Calculations on ordered Cd0.4Zn0.6O in Cm with hybrid DFT (HSE06) yield a lattice constant a of 11.24 Å, a lattice constant b of 3.348 Å, a lattice constant c of 8.262 Å, a density of 6.172 g/cm³, a mean distance to the nearest neighbour of 2.016 Å and a β of the conventional cell of 119.9 °.

With DFT (r2SCAN), we obtain for MoP in P-6m2 (+1% biaxial strain in the (0001) plane) a lattice constant a of 3.268 Å, a lattice constant c of 3.162 Å, a density of 7.206 g/cm³, a mean distance to the nearest neighbour of 2.462 Å, a shortest distance from P to its first shell of neighbours of 2.462 Å and a longest distance from P to its first shell of neighbours of 2.462 Å. Experiment gives unstrained MoP (P-6m2) a density of 7.271 g/cm³ (X-ray). Experiment gives unstrained MoP (WC type, P-6m2) a = 3.223, c = 3.191 Å.

Calculations on MgCd2STe2 in P3m1 with hybrid DFT (HSE06) yield a lattice constant a of 7.675 Å, a lattice constant b of 4.432 Å, a lattice constant c of 10.95 Å, a density of 4.785 g/cm³, a mean distance to the nearest neighbour of 2.680 Å and a mean distance from S to its 4 nearest neighbours of 2.602 Å.

Calculations on IrRh3 in Pm-3m with DFT (r2SCAN) yield a lattice constant a of 3.810 Å, a density of 15.04 g/cm³, a mean distance to the nearest neighbour of 2.694 Å, a shortest distance from Ir to its first shell of neighbours of 2.694 Å and a longest distance from Ir to its first shell of neighbours of 2.694 Å.

Calculations on ordered Sc0.5In0.5N in Pmmn (-2% strain applied along the [001] axis) with DFT (r2SCAN) yield a lattice constant a of 3.266 Å, a lattice constant b of 4.632 Å, a lattice constant c of 6.319 Å, a density of 6.523 g/cm³, a mean distance to the nearest neighbour of 2.248 Å and a shortest distance from Sc to its first shell of neighbours of 2.214 Å.

With DFT (r2SCAN), we obtain for Co2Fe3 in C2/m ((001)-plane biaxial strain: -2.4%) a lattice constant a of 11.41 Å, a lattice constant b of 3.910 Å, a lattice constant c of 2.500 Å, a density of 8.568 g/cm³, a mean distance to the nearest neighbour of 2.392 Å and a shortest distance from Fe to its first shell of neighbours of 2.387 Å.

With DFT (r2SCAN), we obtain for PtGe2 in Pnnm (-2% biaxial strain in the (001) plane) a lattice constant a of 5.649 Å, a lattice constant b of 6.107 Å, a lattice constant c of 3.081 Å, a density of 10.64 g/cm³, a mean distance to the nearest neighbour of 2.488 Å and a shortest distance from Ge to its first shell of neighbours of 2.484 Å. Experiment gives PtGe2 (Pnnm) a = 5.779, b = 6.197, c = 2.914 Å (diffraction, on the paper's own axes).

With DFT (r2SCAN), we obtain for ordered Sc0.5In0.25Al0.25N in Pm ((010)-plane biaxial strain: +1.5%) a lattice constant a of 5.322 Å, a lattice constant b of 3.389 Å, a lattice constant c of 6.106 Å, a density of 4.338 g/cm³, a mean distance to the nearest neighbour of 2.011 Å and a shortest distance from In to its first shell of neighbours of 2.171 Å.

With DFT (r2SCAN), we obtain for Ga2SSeTe2Zn in P1 ((100)-plane biaxial strain: -0.8%) a lattice constant a of 5.793 Å, a lattice constant b of 5.785 Å, a lattice constant c of 6.808 Å, a density of 5.112 g/cm³, a mean distance to the nearest neighbour of 2.421 Å and a shortest distance from S to its first shell of neighbours of 2.309 Å.

Calculations on Li2N2Ti in P-3m1 (+2.4% strain applied along the [1-100] axis) with DFT (r2SCAN) yield a lattice constant a of 3.117 Å, a lattice constant c of 5.341 Å, a density of 3.365 g/cm³, a mean distance to the nearest neighbour of 1.995 Å, a shortest distance from Ti to its first shell of neighbours of 2.101 Å and a longest distance from Ti to its first shell of neighbours of 2.145 Å.

Calculations on CN2Zn in I-42d (-1% strain applied along the [110] axis) with DFT (r2SCAN) yield a lattice constant a of 8.743 Å, a lattice constant c of 5.432 Å, a density of 3.372 g/cm³, a mean distance to the nearest neighbour of 1.410 Å, a shortest distance from N to its first shell of neighbours of 1.223 Å and a longest distance from N to its first shell of neighbours of 1.224 Å. Experiment gives unstrained CN2Zn (I-42d) a = 8.805, c = 5.433 Å (293 K, diffraction).

With hybrid DFT (HSE06), we obtain for ordered CuGa0.5Al0.5Se2 in I-4 a lattice constant a of 5.644 Å, a lattice constant c of 11.07 Å, a density of 5.080 g/cm³, a mean distance to the nearest neighbour of 2.417 Å, a shortest distance from Se to its first shell of neighbours of 2.405 Å and a longest distance from Se to its first shell of neighbours of 2.442 Å.

Calculations on BrCa4ClH6 in C2/m ((010)-plane biaxial strain: -0.75%) with DFT (r2SCAN) yield a lattice constant a of 14.90 Å, a lattice constant b of 3.882 Å, a lattice constant c of 6.657 Å, a density of 2.716 g/cm³, a mean distance to the nearest neighbour of 2.397 Å and a shortest distance from Ca to its first shell of neighbours of 2.216 Å.

With HSE06+D3, we obtain for Br4Si in I-42m a lattice constant a of 5.937 Å, a lattice constant c of 10.68 Å, a density of 3.069 g/cm³ and a mean distance to the nearest neighbour of 2.190 Å. In the lab, Br4Si (phase not stated) shows a density of 3.292 g/cm³ (194 K, solid).

Calculations on B2NP in P-4m2 with DFT (r2SCAN) yield a lattice constant a of 2.902 Å, a lattice constant c of 4.136 Å, a density of 3.175 g/cm³, a mean distance to the nearest neighbour of 1.738 Å, a shortest distance from N to its first shell of neighbours of 1.688 Å and a longest distance from N to its first shell of neighbours of 1.688 Å.

With DFT-PBEsol, we obtain for AgAuTi4 in P4/mmm a lattice constant a of 2.950 Å, a lattice constant c of 11.45 Å, a density of 8.275 g/cm³ and a mean distance to the nearest neighbour of 2.804 Å.